Simulation summary

Ca2SnTe3 (Immm), uniaxial strain ∥ [010]: +2% by LDA → V/N 31.2 A^3/atom
MgCd7SSe7 (P3m1) by PET-OMAD-S+D3(BJ) (machine-learned potential) → V/N 26.6 A^3/atom
TiRuPtAl (I-4m2) by HSE06 → V/N 14.2 A^3/atom
TiNb2CN2 (I4/mmm) by PBEsol → V/N 10.4 A^3/atom
Nb2C (P-3m1), -1.2% uniaxial strain along [0001] by HSE06 → V/N 13.8 A^3/atom
La2ZnGa (P4/mmm) by r²SCAN → V/N 26.7 A^3/atom
Pb3SiGe4 (Amm2) by r²SCAN → V/N 29.0 A^3/atom
Ta6O (C2/m) by r²SCAN → V/N 16.3 A^3/atom
LaTi2Al4 (I4/mmm) by TPSS → V/N 18.8 A^3/atom
GaAlN2 (P4/nmm), -0.8% biaxial strain in the (001) plane by r²SCAN → V/N 8.8 A^3/atom
SrZnGeS4 (I-4) by r²SCAN → V/N 23.9 A^3/atom
VPt3 (Pm-3m), -1% uniaxial strain along [111] by r²SCAN → V/N 14.7 A^3/atom [measured: unstrained VPt3 (Pm-3m): volume = 14.59 Å³/atom (diffraction)]